formula; symmetry; system; functional; remark; theoretical energy band gap [eV]; lab value
calcium cadmium oxide CaCdO2; No. 129; 4 + 4 superlattice; MS0; -; 0.9; Cd0.5Ca0.5O (alloy, Fm-3m): optical gap = 2.83 eV
nickel platinum germanide NiPtGe4; No. 10; 1 + 1 superlattice; HSE06; -; 0.0; -
zinc chromium tungsten nitride Zn2CrWN4; No. 156; 1 + 1 superlattice; PBEsol+DMFT; -; 0.0; -
intermetallic MnFe3PdNi; No. 6; -; HSE06; -; 0.0; -
ordered Ba0.5Sr0.5LaNO; No. 160; 2 + 2 superlattice; r²SCAN; -; 1.3; -
intermetallic CrFeCoRu; No. 119; 3 + 3 superlattice; r²SCAN; doubtful; 0.0; -
ordered Cd0.5Hg0.5Te; No. 123; 3 + 3 superlattice; HSE06; -; 0.0; -
Co1 Cu2 Nb1 Ni1 Ti1; No. 156; 1 + 1 superlattice; BEEF-vdW; -; 0.0; -